Calculated properties

* α-Sr$_{2}$VO$_{4}$: PBEsol+DMFT maximum long-time d-shell magnetic moment in the paramagnetic phase 0.688 Bohr magnetons, maximum instantaneous local moment of a d shell 1.578 Bohr magnetons, m*/m$_{band}$ 2.097
* NiAuAgIn$_{2}$ [#156], uniaxial strain ε = -3% along [11$\bar{2}$0]: WC DOS within ~0.2 eV of E$_{F}$ 0.475 states/eV per atom
* HfPdCuIn [F-43m]: WC computed band gap 0.0 eV
* NbCu$_{2}$ [#71]: HSE (remark: doubtful) DOS within ~0.2 eV of E$_{F}$ 0.261 states/eV per atom, avg. Fermi velocity v$_{F}$ 6.018 10⁵ m/s
* ordered Mg$_{0.8}$Zn$_{0.2}$Se$_{0.2}$Te$_{0.8}$ [#8]: GGA-PBEsol crystal density 4.067 g/cm³, mean nearest-neighbour distance 2.649 Å, lattice parameter a 14.68 Å, lattice parameter b 4.421 Å, lattice parameter c 10.84 Å, lattice angle β of the conventional cell 119.2 deg
* gamma-Cu3Sn [Fm-3m]: r²SCAN DOS within ~0.2 eV of E$_{F}$ 0.200 states/eV per atom, avg. Fermi velocity v$_{F}$ 13.13 10⁵ m/s
* Mn2Pd4SiGe [Amm2], spins ferromagnetic: r²SCAN (remark: doubtful: it includes the strain energy of another functional's geometry) ΔH$_{f}$ -0.5 eV atom⁻¹
* C$_{4}$H$_{8}$N$_{2}$Te$_{4}$ [#12]: r²SCAN+D3(BJ) computed band gap 0.0 eV
* Rb$_{5}$CuBiP [#160]: SevenNet-l3i5 (machine-learned potential) atomic volume 40 Å³/atom
* BaB$_{2}$HfO$_{6}$ [#148]: r²SCAN incompressibility 101 GPa
* L12 PtNi3 [Pm-3m], +3.6% shear strain between [110] and [001]: WC DOS within ~0.2 eV of E$_{F}$ 1.660 states/eV per atom, avg. Fermi velocity v$_{F}$ 2.465 10⁵ m/s, degree of spin polarisation around E$_{F}$ -59.29 %, highest spin moment of any atom 0.666 Bohr magnetons, E(ε) − E(0) 6.702 meV atom⁻¹, shear stress τ 5.020 GPa
* NaCaIrH$_{6}$ [#131]: HSE crystal density 4.651 g/cm³, mean nearest-neighbour distance 1.864 Å, lattice parameter a 5.068 Å, lattice parameter c 7.265 Å
* BiFeO$_{3}$ [#99], uniaxial strain ε = -1.5% along [100]: rev-vdW-DF2 highest spin moment of any atom 3.653 Bohr magnetons, E(ε) − E(0) 1.368 meV atom⁻¹, uniaxial stress σ (positive in tension) -2.117 GPa; vs measured: unstrained BiFeO3 (perovskite, R3c): ordered moment 3.7 μB (for Fe, neutron diffraction)
* Cd4Pd2GaAl [P-6m2], +2.4% biaxial strain in the (0001) plane, other dimensions held: HSE DOS within ~0.2 eV of E$_{F}$ 0.203 states/eV per atom
* Kr [P63/mmc]: HSE06+D3 (remark: doubtful: two programs disagree under rev-vdW-DF2) lattice parameter c 6.998 Å; vs measured: Kr (P63/mmc): c = 6.53 Å (film, 26 K)
* Lu$_{5}$Se$_{4}$P [#139]: HSE ΔH$_{f}$ -1.8 eV atom⁻¹